Ge2PbSi5 [Cm] (using the Sn2PbSi5 cell parameters) was studied in HSE06, where its calculated energy gap equals 0.31 eV.
InN2Sc [Cm] was studied in PBEsol, where its bulk modulus equals 136 GPa.
YRu2Ge2 [I4/mmm] was studied in HSE06, where its enthalpy of formation equals -0.82 eV/atom.
AlCaPd2 [Pmmn] was studied in N12, where its mean atomic volume equals 19.0 Å^3/atom.
MgCdZnSe3 [P63mc] was studied in PET-OMAD-S (machine-learned potential), where its lowest q = 0 optical phonon frequency ν_opt (minus sign if imaginary) equals 20.90 1/cm, its average κL at 300 K equals 5.088 W m-1 K-1, its κ_lat ⊥ c at 300 K equals 5.497 W m-1 K-1, its κL,c(300 K) equals 4.268 W m-1 K-1 and its orientation-averaged phonon thermal conductivity at 300 K for isotopically pure material equals 5.259 W m-1 K-1.
C2F6O3 [P-1] (at 4.5 GPa) was studied in rVV10, where its calculated smallest valence-to-conduction band gap at the same k-point equals 4.392 eV.
Within PBEsol+D3(BJ), Cd2PbSTe2 [P3m1] is found to have a mean atomic volume of 32.8 Å^3/atom.
AgCu2Mo [P4/mmm] (using the MoPt2Ag cell parameters) was studied in HISS+SOC, where its density of states N(E) averaged over approximately EF ± 0.2 eV equals 0.411 states/eV per atom and its average vF equals 4.347 10⁵ m/s.
Within r2SCAN-L, MgPt2Ta [Pmm2] is found to have a density of states N(E) averaged over approximately EF ± 0.2 eV of 0.545 states/eV per atom and an average vF of 5.251 10⁵ m/s.
FePt2Ni [P4/mmm] (-0.75% uniaxial strain along [001]) was studied in HSE06, where its lowest q = 0 optical phonon frequency ν_opt (minus sign if imaginary) equals 105.2 1/cm.
InAlBAs3 [Pmn21] was studied in LDA, where its calculated energy gap equals 0.23 eV.
O5Sc2Sr3Te [P4/mmm] was studied in r2SCAN+D3(BJ)-ATM, where its direction-averaged optical dielectric constant equals 4.663, its orientationally averaged refractive index in the long-wavelength limit equals 2.159 and its refractive index difference ne − no equals -0.015.
SnGeSeTe [P21/m] (+1% uniaxial strain along [010]) was studied in rVV10 (remark: without LO-TO splitting), where its highest-frequency Γ mode without LO–TO splitting equals 184 1/cm.
Within LDA, ScAgTe2 [P-4m2] is found to have an enthalpy of formation of -0.71 eV/atom.
SnTi2 [P6_3/mmc] was studied in HSE06, where its mean atomic volume equals 17.9 Å^3/atom. Measurements on it find a volume of 17.81 Å³/atom (diffraction).
As3Ga3InP [P3m1] was studied in PBEsol, where its enthalpy of formation equals -0.26 eV/atom.
Within PBEsol, Ba2ClP [R-3m] (remark: doubtful) is found to have a hole effective mass mh* harmonically averaged over directions of 1.325 m_e.
Within PBEsol, Ta2V4C3 [P3m1] is found to have a bulk modulus of 243 GPa.
Within PBEsol, MgO4S [I-4] is found to have a lowest q = 0 optical phonon frequency ν_opt (minus sign if imaginary) of 81.28 1/cm.
Within r2SCAN, Mo5Rh2Ta [P-4m2] is found to have an enthalpy of formation of -0.07 eV/atom.
Zr6AuGa [Pm-3] was studied in PBEsol, where its mean atomic volume equals 20.0 Å^3/atom.
InN4ScY2 [I4/mmm] (at 6 GPa) was studied in PBEsol on HSE06 bands + SOC, where its hole mobility at 300 K averaged over x, y and z equals 102.9 cm²/(V s), its μh,ab (300 K) equals 145.7 cm²/(V s) and its c-axis hole mobility at 300 K equals 17.22 cm²/(V s).
Au2GaY2 [Cmmm] was studied in PBEsol, where its enthalpy of formation equals -0.78 eV/atom.
AlCdSbSe [R3m] was studied in SevenNet-l3i5 (machine-learned potential), where its second-order elastic constant C44 equals 13.83 GPa, its polycrystalline Poisson's ratio ν (Hill average) equals 0.336, its polycrystalline longitudinal elastic wave velocity vl equals 3.680 km/s, its transverse elastic wave velocity in the polycrystal equals 1.828 km/s and its elastic Debye temperature θD equals 196.5 K.